Simulation summary

Al3Sc2YN6 in C2/m by DFT (PBEsol) -> incompressibility 210 GPa
GaTlSb2 in P-4m2 by DFT (PBEsol) -> incompressibility 43 GPa
LiBiZr2O6 in R3 by SevenNet-0 (machine-learned potential) -> incompressibility 87 GPa
B2 PdCu in Pm-3m by DFT (PBEsol) -> incompressibility 184 GPa
face-centered cubic Ti by DFT (PBEsol) -> incompressibility 114 GPa [measured: Ti (P63/mmc): bulk modulus 105.1 GPa (isothermal)]
CuTi in R-3m by PET-OMAD-S (machine-learned potential) -> incompressibility 115 GPa
WSiO4 in I-4m2 by DFT (PBEsol) -> incompressibility 226 GPa
Ga2PSb in P-4m2 by MACE-MPA-0 (machine-learned potential) -> incompressibility 60 GPa
Li8SnO6 in P63cm by rigid-ion Morse (force field) -> incompressibility 102 GPa
Ti2N2O in Cmc2_1 by DFT (PBE) -> incompressibility 102 GPa
Zr2Hf3N5 in R-3m by MACE-MPA-0 (machine-learned potential) -> incompressibility 263 GPa
B4 MgO by MACE-MPA-0 (machine-learned potential) -> incompressibility 120 GPa [measured: MgO (NaCl-type cubic, Fm-3m): bulk modulus 160 GPa (powder, 300 K, synchrotron XRD in diamond-anvil cell)]
Al2NP in P3m1 by PET-OMat-S (machine-learned potential) -> incompressibility 105 GPa
NbVC2 in Fd-3m by PET-OMAD-S (machine-learned potential) -> incompressibility 285 GPa
anatase HfO2 in I4_1/amd by MACE-MPA-0 (machine-learned potential) -> incompressibility 165 GPa [measured: HfO2 (PbCl2 type, Pnma): bulk modulus 340 GPa]
ScInCu2O4 in P-3m1, in the Cu2InAlO4 lattice by SevenNet-l3i5 (machine-learned potential) -> incompressibility 199 GPa
GaCoMnNb in F-43m by SevenNet-l3i5 (machine-learned potential) -> incompressibility 136 GPa
Li2CuS2 in I-4 by PET-OMAD-S (machine-learned potential) -> incompressibility 48 GPa
Pd by DFT (PBE) -> incompressibility 170 GPa [measured: bulk modulus 181 GPa (fcc, 298 K)]
Sn8SSe3Te4 in C2/m by PET-MAD-S 1.6 (machine-learned potential) -> incompressibility 43 GPa
TaAs in I4_1md by SevenNet-l3i5 (machine-learned potential) -> incompressibility 189 GPa
GaIr2Sb in P-6m2 by PET-MAD-S 1.6 (machine-learned potential) -> incompressibility 159 GPa
GeS in Pnma, in the GeSe lattice by rev-vdW-DF2 -> incompressibility 12 GPa [measured: unstrained GeS (alpha-SnS type, Pnma): bulk modulus 40.7 GPa]
CuSnO2 in P4mm by DFT-LDA (remark: doubtful: it relaxed to a cell whose proportions differ from the given one's by over 8%) -> incompressibility 60 GPa